| Crystal | Space group | Method | Remark | Bulk modulus [GPa] | lab value |
|---|---|---|---|---|---|
| Pb₄CdSTe₄ | R3m | PET-OMAD-S (machine-learned potential) | - | 44 | - |
| Ca₃BrCl₅ | Amm2 | PET-OMat-S (machine-learned potential) | - | 29 | - |
| AuCu | Pmmn | DFT (PBEsol) | - | 164 | AuCu (alloy, Fm-3m): bulk modulus = 163 GPa ((C11+2C12)/3 from measured elastic constants) |
| Li₄OBrI | I4mm | MACE-MPA-0 (machine-learned potential) | - | 21 | - |
| ZrIr₇ | Fm3̄m | DFT (PBEsol) | - | 340 | - |
| Ca₂AlBiO₆ | R3 | DFT (PBEsol) | - | 129 | - |
| Li₂ZrP₂ | P3̄m1 | PET-OMat-S (machine-learned potential) | - | 66 | - |
| SrRhO₆I | P312 | SevenNet-l3i5 (machine-learned potential) | - | 90 | - |
| Fr2SbIBr4 | I4mm | DFT (PBEsol) | - | 9 | - |
| MoPtNi₂ | I4/mmm | SevenNet-0 (machine-learned potential) | doubtful: it relaxed to a cell whose proportions differ from the given one's by over 8% | 231 | - |
| InAlSe₃ | C2/m | HSE06+D3(BJ) | - | 34 | - |
| ScLiZnAl | F-43m | PET-OMAD-S (machine-learned potential) | - | 68 | - |
| BeZnSn₂P₂As₂ | P1 | PET-OMat-S (machine-learned potential) | - | 62 | - |
| Ra2YBiO6 | C2/m | r2SCAN meta-GGA | doubtful | 125 | - |
| AlSiS₃ | P3̄1m | DFT (PBEsol) | - | 70 | - |
| InPbI₂Br | Cm | PET-MAD-S 1.6 (machine-learned potential) | - | 9 | - |